DFT results

W3K2O9 (#164) was studied in PET-OMAD-S (machine-learned potential), where its Voigt–Reuss–Hill shear modulus equals 126.9 GPa, its Hill-averaged Young's modulus equals 318.7 GPa, its c11 equals 376.1 GPa, its c12 equals 119.2 GPa, its c13 equals 157.8 GPa and its c33 equals 336.5 GPa. Pd (Fm-3m) was studied in DFT (PBEsol), where its V/N equals 14.5 Å^3/atom. In the lab, Pd (Fm-3m) shows a volume of 14.75 Å³/atom (diffraction). NbScSr2O6 (#123) was studied in rSCAN (remark: doubtful), where its reciprocal of the direction-averaged inverse hole effective mass equals 1.476 mₑ. Within DFT (PBEsol), lithium hydride (LiH) (#225) is found to have a calculated band gap Eg of 2.72 eV. Within DFT (PBE), orthorhombic palladium monosilicide is found to have a V/N of 15.1 Å^3/atom. When it is measured, the volume is 14.51 Å³/atom (diffraction). ZnCd2S2Se (#156) (+3.6% [11-20] uniaxial strain) was studied in HSE06@PBE, where its calculated min. direct gap equals 1.804 eV. Within DFT (PBE), an ultrathin sheet of SnSSe (at the lattice parameters of WSSe) is found to have a vacuum work function of 5.24 eV. Within rSCAN, VMoN2 (#187) (at the lattice parameters of MoNbN2) is found to have a DOS within ~0.2 eV of EF of 0.519 states/eV per atom and a mean Fermi speed of 3.061 10⁵ m/s. Within RPBE, TiW (Pm-3m) (-1.2% uniaxial strain along [111]) is found to have a V/N of 16.3 Å^3/atom. AgIrCo2 (#25) was studied in DFT (r2SCAN) (remark: doubtful: it includes the strain energy of another functional's geometry), where its enthalpy of formation equals 0.33 eV/atom. SnSi5Ge6 (#8) (-1.2% [100] uniaxial strain) was studied in DFT (PBE), where its longest center-to-vertex distance in the Sn coordination polyhedron equals 2.629 angstrom and its average Poisson strain equals 0.210 %. Within DFT-LDA, GaTaO4 (C2) is found to have an energy difference ΔE with respect to the P3121 ordered configuration of -18.23 meV per atom.